Computed values

[DFT-LDA] rhombohedral bismuth antimonide (Bi5Sb3) in R3m, No. 160, under 1.5 GPa pressure: volume = 31.1 Å^3/atom
[DFT (PBEsol)] marcasite FeTe2, uniaxial [010] strain of -1%: volume = 20.2 Å^3/atom; vs measured: unstrained FeTe2 (Pnnm): volume = 21.44 Å³/atom (diffraction)
[PET-MAD-S 1.6 (machine-learned potential)] tetragonal yttrium tantalum copper silicide (YTaCu2Si4) in P4mm, No. 99: volume = 15.7 Å^3/atom
[PET-OMAD-S (machine-learned potential)] tetragonal KAg2SbTe4 in I-42m, No. 121 (remark: doubtful: it relaxed to a cell whose proportions differ from the given one's by over 8%): volume = 33.8 Å^3/atom
[PET-OMat-S (machine-learned potential)] W3Mo2 in Fmmm, +2% biaxial strain in the (001) plane: volume = 16.4 Å^3/atom
[PW91] hexagonal Ni2In: volume = 14.1 Å^3/atom; vs measured: volume = 12.97 Å³/atom (diffraction)
[DFT (PBEsol)] rhombohedral iron cobalt silver silicide (Fe2Co4AgSi) in R-3m, No. 166: volume = 11.3 Å^3/atom
[DFT (PBE)] 4H-SiC, +2.4% biaxial strain parallel to (0001): volume = 11.0 Å^3/atom; vs measured: unstrained SiC (R3m): volume = 10.33 Å³/atom (diffraction)
[PET-OMat-S (machine-learned potential)] sphalerite-type CdSe, +1.5% biaxial strain parallel to (111): volume = 30.4 Å^3/atom; vs measured: unstrained CdSe (P63mc): volume = 28.05 Å³/atom (diffraction)
[DFT (PBEsol)] hexagonal cesium gold copper oxide (Cs6AuCuO2) in P-6m2, No. 187, -1% biaxial strain parallel to (0001): volume = 35.4 Å^3/atom
[PET-OMat-S (machine-learned potential)] RbFeF3 in Pm-3m (remark: not the ground state): volume = 15.3 Å^3/atom
[GFN1-xTB (tight binding)] cubic ordered Sn0.375Si0.625 in P-43m, No. 215: volume = 25.6 Å^3/atom